Computed values

* SnGeSi5C (I-4): LAK enthalpy of formation 0.20 eV/atom
* CaGeSeO6 (P312): HSE06 enthalpy of formation -1.62 eV/atom
* Mg6PtGa2 intermetallic (P-62m): HSE06 (remark: doubtful: it includes the strain energy of another functional's geometry) enthalpy of formation -0.37 eV/atom
* Ti6CuRhPt4 intermetallic (I4/mmm): PBEsol enthalpy of formation -0.75 eV/atom
* V4MoMn5 (P4/mmm): PBEsol enthalpy of formation -0.24 eV/atom
* palladium sulfide (Pd5S2) (C2/c): r2SCAN enthalpy of formation -0.26 eV/atom
* In5AlGa4P4Sb6 (Cm): PBEsol enthalpy of formation -0.14 eV/atom
* V12IrRh3 intermetallic (Fm-3): MACE-MPA-0 (machine-learned potential) enthalpy of formation -0.36 eV/atom
* Ba6Pd2Zn (P-31m): MACE-MPA-0 (machine-learned potential) enthalpy of formation -0.30 eV/atom
* tantalum vanadium tin sulfide (TaV2SnS8) (P2/m): BEEF-vdW enthalpy of formation -0.77 eV/atom
* lanthanum thorium platinum silicide (LaThPt4Si4) (Cmmm): PBEsol enthalpy of formation -1.07 eV/atom
* hafnium zirconium nickel silicide (Hf2ZrNi4Si4) (Immm): r²SCAN+rVV10 enthalpy of formation -0.92 eV/atom
* silver tin selenide (Ag4Sn2Se5) (R-3m): PET-MAD-S 1.6 (machine-learned potential) enthalpy of formation -0.17 eV/atom
* platinum nickel germanide (PtNi3Ge2) (P4mm): MACE-MPA-0 (machine-learned potential) enthalpy of formation -0.31 eV/atom
* Ru2Rh2NiAl5 (P4mm): GAM (remark: doubtful: it includes the strain energy of another functional's geometry) enthalpy of formation -0.85 eV/atom
* RuFe3Ca2Si2P2 (C2): PET-OMat-S (machine-learned potential) enthalpy of formation -0.70 eV/atom
* VScYAsO8 (I-4m2): PBEsol enthalpy of formation -2.64 eV/atom
* Li9Sb2As (Immm): r2SCAN enthalpy of formation -0.75 eV/atom
* Ta4Mn intermetallic (I4/m): MACE-MPA-0 (machine-learned potential) enthalpy of formation -0.07 eV/atom
* VMo intermetallic (Pmmn): vdW-DF-cx (remark: doubtful: it includes the strain energy of another functional's geometry) enthalpy of formation -0.09 eV/atom
* monoclinic dibarium titanate: PBEsol enthalpy of formation -3.09 eV/atom; vs observed: formation enthalpy = -2243 kJ/mol
* Sr3CaPd4P4 (Pmm2): LDA (remark: doubtful: it includes the strain energy of another functional's geometry) enthalpy of formation -1.05 eV/atom
* lanthanum tantalum germanide (LaTaGe) (P4/nmm): r2SCAN enthalpy of formation -0.58 eV/atom
* Fe3CoNi6 intermetallic (P21/m): WC (remark: doubtful: it includes the strain energy of another functional's geometry) enthalpy of formation -0.05 eV/atom